[PBE+D3(BJ)] ordered InTe0.5Se0.5 (R3m, #160): shear modulus (VRH average) = 14.29 GPa, Young's modulus E in the Hill approximation = 36.04 GPa, c11 = 56.62 GPa, c12 = 17.71 GPa, c13 = 12.99 GPa, c33 = 34.16 GPa
[GGA-PBEsol] In3AlO6 (R3), Si substituting for Al, 1 in 4: calculated maximum gap around the Fermi energy = 1.202 eV, calculated energy gap between occupied and unoccupied states = 0.000 eV
[r2SCAN meta-GGA] CuNiS2 (P3m1), Pt substituting for Ni (site 3 of 3), 1 in 9: near-Fermi-level density of states (DOS, window half-width ≈ 0.4 eV) = 0.460 states/eV per atom
[GGA-PBEsol] C5Ta2Zr3 (R-3m, #166), (100) surface plane, 11.2 Å thick: work function φ = 4.24 eV
[PW91] ordered PtGe0.5Si0.5, thin film exposing the (100) face, ~8 Å thick ({110} of the parent tetragonal lattice), outermost Ge replaced by Ta: near-Fermi-level density of states (DOS, window half-width ≈ 0.2 eV) = 0.457 states/eV per atom
[GGA-PBEsol] B2NP (R3m, #160), (11-20) surface plane, 4.3 Å thick: work function φ = 5.53 eV
[GGA-PBEsol] AlSiY (Cmcm, #63): unit cell dimension a = 3.979 Å, lattice parameter b = 10.19 Å, cell parameter along the c axis = 5.671 Å, ρ_calc = 4.158 g/cm3, mean NN distance = 2.725 Å, shortest interatomic distance d_min = 2.643 Å [experiment: a = 3.995, b = 10.298, c = 5.708 Å (diffraction, on the paper's own axes)]
[MACE-MPA-0 (machine-learned potential)] AlCu (P21/m, #11), (010) surface plane, 6.8 Å thick: surface formation energy = 1.30 J m⁻²
[GGA-PBE] HfO8Si2Ti (I-4m2, #119): formation energy from the elements = -2.98 eV/atom
[r2SCAN meta-GGA] GaIn2Te3 (Immm, #71), (100) surface plane, 6.5 Å thick (remark: doubtful: it includes the strain energy of another functional's geometry): surface formation energy = 0.40 J m⁻²
[DFT-LDA] MoS6VW (Cm, #8), two-dimensional crystal, thickness 1 layer (remark: doubtful: it includes the strain energy of another functional's geometry): formation energy from the elements = -1.01 eV/atom
[rev-vdW-DF2] Cl6CoSn (R3, #146): near-Fermi-level density of states (DOS, window half-width ≈ 0.2 eV) = 0.816 states/eV per atom, electron spin polarization in an energy window around E_F = -99.82 %, largest atomic spin magnetic moment = 2.460 μ_B
[GGA-PBEsol] CrMn3Te4 (P-3m1, #164) (remark: not the ground state): unit cell dimension a = 4.095 Å, cell parameter along the c axis = 11.44 Å, ρ_calc = 7.269 g/cm3, mean NN distance = 2.754 Å, shortest interatomic distance d_min = 2.748 Å
[r2SCAN meta-GGA] H-BLaO3 (P21/m, #11), (010) surface plane, 10.3 Å thick: IP = 6.68 eV
[DFT-LDA] O4SiZn2 (Pbam, #55) (remark: doubtful: it includes the strain energy of another functional's geometry): formation energy from the elements = -2.33 eV/atom [experiment: O4SiZn2 (R-3): formation enthalpy = -1636.7 kJ/mol (298 K)]
[GGA-PBE] BiSbSnTe4 (C2/m, #12), two-dimensional crystal, thickness 1 layer: calculated direct gap E_g,dir = 0.844 eV
[MACE-MPA-0 (machine-learned potential)] Ag2Au3In3Pd4 (Imm2, #44): formation energy from the elements = -0.32 eV/atom
[GGA-PBEsol] Ta2VW3 (Cmmm, #65): formation energy from the elements = -0.05 eV/atom
[GGA-PBEsol] NiPt (R-3m), (10-10) surface, 5.4 Å film: surface formation energy = 2.29 J m⁻²
[GGA-PBEsol] Al8TbY (Imm2, #44): mean atomic volume = 18.5 Å³ per atom
[GGA-PBE] beta-MoSi2 (P6222, #180) (remark: doubtful: the gap is so narrow that the bands may be crossed or inverted): calculated direct gap E_g,dir = 0.503 eV
[MACE-MPA-0 (machine-learned potential)] Ag3CuNi2 (Amm2, #38): bulk modulus B_0 = 108 GPa
[BLYP] NbO8TaY2 (C2, #5), Al_{Y} (site 1 of 2), 1-in-4 replacement: calculated maximum gap around the Fermi energy = 3.398 eV, calculated energy gap between occupied and unoccupied states = 3.398 eV
[DFT-LDA] HgMg2 (Pnma, #62), Sn_{Hg}, 1-in-8 replacement: near-Fermi-level density of states (DOS, window half-width ≈ 0.4 eV) = 0.332 states/eV per atom
[MACE-MPA-0 (machine-learned potential)] Lu2NbO8Ta (P2, #3): bulk modulus B_0 = 121 GPa
[PBE0@PBE] Ga3PAs2 (Imm2), (100) surface, 6.0 Å film: calculated direct gap E_g,dir = 2.217 eV
[GGA-PBE] ordered Ga0.8Al0.2Bi (Imm2, #44), (100) surface plane, 9.0 Å thick: conduction band minimum below the vacuum level = 3.85 eV
[HSE06 hybrid DFT] BiSbTe3 (R3m), sheet, 1 layer: calculated direct gap E_g,dir = 1.383 eV
[GGA-PBEsol] ZnSiN2 (R3m): effective mass of electrons = 0.23 m_e
[DFT-LDA] Cd3GeIn2O8 (Cm, #8): unit cell dimension a = 17.99 Å, lattice parameter b = 3.356 Å, cell parameter along the c axis = 6.141 Å, ρ_calc = 6.923 g/cm3, mean NN distance = 2.021 Å, lattice angle β of the conventional cell = 96.83 °
[DFT-LDA] zinc-blende BeTe, (110) surface plane, 7.9 Å thick: calculated E_gap = 1.86 eV [experiment: bulk BeTe (zincblende, F-43m): band gap = 2.7 eV]
[r2SCAN meta-GGA] cubic GeTe, (100) surface plane, 12.0 Å thick (remark: doubtful: the cell's symmetry or starting geometry may have kept it from a lower structure): IP = 4.18 eV